DFT results

With LAK, we obtain for α-quartz-type gallium(III) arsenate an elastic constant C33 of 106 GPa, an elastic constant C44 of 25.5 GPa and an elastic constant C66 of 19.3 GPa. Experimentally, it has a C33 of 103.5 GPa (single crystal, Brillouin spectroscopy), a C44 of 30.7 GPa (single crystal, Brillouin spectroscopy) and a C66 of 19.2 GPa (experiment quoted from Cambon et al.).

Calculations on naquite (iron monosilicide) with vdW-DF3-opt2 yield an elastic constant C33 of 390 GPa, an elastic constant C44 of 158 GPa and an elastic constant C66 of 158 GPa. When FeSi (P213) is measured, the C44 is 125.2 GPa (single crystal, 300 K).

With RPBE, we obtain for filled skutterudite CeFe4P12 an elastic constant C33 of 332 GPa, an elastic constant C44 of 123 GPa and an elastic constant C66 of 123 GPa.

With PBE, we obtain for Be4Si2O7(OH)2 [Cmc21] an elastic constant C33 of 221 GPa, an elastic constant C44 of 86.2 GPa and an elastic constant C66 of 60.6 GPa.